| Formula | Symmetry | System | lab value | Method | Result |
|---|---|---|---|---|---|
| NaMn2F5 | P-1 | element: Mn | - | PBEsol+U+V (U and V by linear response) | largest magnetic moment on any atom calculated with PBEsol+U+V 4.20 μ_B |
| LiZnN | F-43m | - | band gap 1.98 eV (photoacoustic spectroscopy) | HSE06 | computed minimum direct band gap 1.95 eV |
| BiAsI4Cl2 | P-1 | - | - | r²SCAN+D4 | net magnetic moment μ 0.00 μ_B/atom |
| VIBr | I41md | - | - | r²SCAN+U | crystal density 4.71 g/cm³ |